TlPO2F2 (thallium difluorophosphate) (space group P21/m); HSE; calculated least direct gap 5.86 eV
CaCu2S2 (space group Pnnm); HSE; calculated least direct gap 2.17 eV
K4PdP2S8 (space group P-1); HSE; calculated least direct gap 2.82 eV
SiAsH (space group R-3); HSE; calculated least direct gap 3.07 eV
orthorhombic dicalcium silicide, treated as non-magnetic; r2SCAN+rVV10; calculated least direct gap 0.49 eV; vs expt.: Ca2Si (Pnma): band gap 0.9 eV (298 K)
Cr2UO6 (space group P-31m); r2SCAN+U; calculated least direct gap 1.22 eV
HgZn(SeCN)4 (space group I-4); HSE; calculated least direct gap 3.64 eV
MgSn2F6 (space group Pnnm); HSE; calculated least direct gap 5.04 eV
KCu2TaS4 (space group Ama2); GGA-PBE; calculated least direct gap 2.05 eV
Li3TaO4 (space group P2/c); HSE; calculated least direct gap 6.16 eV; vs expt.: Li3TaO4 (alloy, Fm-3m): smallest direct gap 4.95 eV (diffuse reflectance)
VBO4 (space group C2221); r²SCAN; calculated least direct gap 3.28 eV
LiAlC (space group F-43m); HSE; calculated least direct gap 4.42 eV; density 2.63 g/cm³; energy above competing phases -19 meV/atom
NaBeH3 (space group Pnma); r²SCAN; calculated least direct gap 4.47 eV
ReP4 (rhenium tetraphosphide) (space group Pbca); HSE; calculated least direct gap 1.49 eV; calculated band gap with spin-orbit coupling 1.39 eV
UN2 (uranium dinitride) (space group I41/acd); r²SCAN; calculated least direct gap 1.04 eV
LiSrNbO4 (space group I-4); HSE; calculated least direct gap 6.50 eV; density 4.06 g/cm³; energy above competing phases 51 meV/atom
CoCl2 (cobalt chloride) (space group I41/amd); HSE; calculated least direct gap 3.94 eV; vs expt.: CoCl2 (R-3m): optical gap 3.35 eV (single crystal, charge-transfer absorption edge)
RbYCdO3 (space group Cmcm); HSE; calculated least direct gap 3.63 eV
CuCoMnF6 (space group Pc); r2SCAN+U; calculated least direct gap 0.80 eV
FeRhReO6 (space group P-421m); r2SCAN+rVV10; calculated least direct gap 0.57 eV
NaBaYF6 (space group P-62c); HSE; calculated least direct gap 9.19 eV
CaEu2WO6 (space group R-3); r2SCAN+rVV10; calculated least direct gap 0.24 eV
BaZn3V2O8(OH)2 (space group R-3m); HSE; calculated least direct gap 4.84 eV
CsFeO2 (space group I-42d); HSE; calculated least direct gap 4.89 eV; density 4.94 g/cm³